First-principles data

orthorhombic Pb3Se2Te [Immm], -1.6% uniaxial strain along [010] / GFN1-xTB (tight binding) / mean atomic volume 27 Å3/atom
Ag2CuGa [P4/mmm], at 16 GPa / AM05 / mean atomic volume 14 Å3/atom
CdI2-type nickel dioxide, +0.5% biaxial strain in the (0001) plane / PBE+D3(BJ) / mean atomic volume 10 Å3/atom
orthorhombic LiGeNO [Pca21] / PBE+D3(BJ) / mean atomic volume 11 Å3/atom
Ga2AlP3 [I-4m2] / GFN1-xTB (tight binding) / mean atomic volume 22 Å3/atom
orthorhombic Ho3Cr3GeSi5 [Imm2] / PBE / mean atomic volume 17 Å3/atom
monoclinic TiWTa2 [C2/m], C2/m order with 67% unlike pairs / PET-OMAD-S (machine-learned potential) / mean atomic volume 17 Å3/atom
orthorhombic HfTiN [Cmmm], -3% biaxial strain in the (100) plane / optB88-vdW / mean atomic volume 13 Å3/atom
La2AgZn [P4/mmm] / PBE / mean atomic volume 27 Å3/atom
orthorhombic Gd12Co4GaAl [Immm] / PBE+U / mean atomic volume 26 Å3/atom
cubic PtIn4 [Im-3m] / r2SCAN / mean atomic volume 25 Å3/atom
hexagonal InVTe4 [P-6m2], no spin / LDA / mean atomic volume 26 Å3/atom
rhombohedral Eu2SeTe [R-3m], -0.8% biaxial strain in the (0001) plane / PBE / mean atomic volume 31 Å3/atom
tetragonal iron antimonate (FeSbO4) [I41md] / PBE+U / mean atomic volume 11 Å3/atom
LaNbO4 [P-4m2] / PET-OMAD-S (machine-learned potential) / mean atomic volume 13 Å3/atom; vs lab value: LaNbO4 (C2/c): volume = 13.85 Å³/atom (diffraction)
hexagonal ReWSe2Te2 [P-6m2] / rev-vdW-DF2 / mean atomic volume 23 Å3/atom
orthorhombic AuCu2Sn [Pmmn] / r2SCAN / mean atomic volume 16 Å3/atom
HfVNiSi2 [I-4m2] / SevenNet-l3i5 (machine-learned potential) / mean atomic volume 15 Å3/atom
orthorhombic tin carbide (SnC) [Pnnm] / revPBE+D3(BJ) / mean atomic volume 16 Å3/atom
tetragonal Cu2BC2 [I4/mmm] / PBE / mean atomic volume 10 Å3/atom
tetragonal FeCo3 [P4/mmm], +2% biaxial strain in the (001) plane / MACE-MPA-0 (machine-learned potential) (remark: doubtful: it relaxed to a cell whose proportions differ from the given one's by over 8%) / mean atomic volume 11 Å3/atom
orthorhombic TaCoAl2 [Fmmm] / PBEsol / mean atomic volume 14 Å3/atom
cubic NiCo2Te4 [Fd-3m] / PBEsol / mean atomic volume 20 Å3/atom
TiTaO4 [Cmmm], at 5 GPa / PBEsol / mean atomic volume 11 Å3/atom
rhombohedral Mg3ZnSi2O8 [R-3m], +2.4% biaxial strain in the (0001) plane / PBE / mean atomic volume 10 Å3/atom
cubic CsSe2O6 [Fd-3m] / PBE / mean atomic volume 14 Å3/atom
B1 lanthanum phosphide, +3% biaxial strain in the (001) plane / PBE / mean atomic volume 29 Å3/atom; vs lab value: unstrained LaP (Fm-3m): volume = 27.18 Å³/atom (diffraction)
monoclinic Si2GeO6 [C2], +0.75% uniaxial strain along [100] / PBE / mean atomic volume 14 Å3/atom
monoclinic scandium tantalate (ScTaO4) [C2/c] / MACE-MPA-0 (machine-learned potential) / mean atomic volume 11 Å3/atom
B2 CoFe, -2.4% biaxial strain in the (001) plane / PBEsol / mean atomic volume 11 Å3/atom; vs lab value: unstrained CoFe (Pm-3m): volume = 11.66 Å³/atom (diffraction)
monoclinic Ag3Cu3Sn2 [Pm] / r2SCAN / mean atomic volume 17 Å3/atom
rock salt indium antimonide [Fm-3m], +1% uniaxial strain along [111] / PBEsol / mean atomic volume 28 Å3/atom; vs lab value: unstrained InSb (F-43m): volume = 34.12 Å³/atom (diffraction)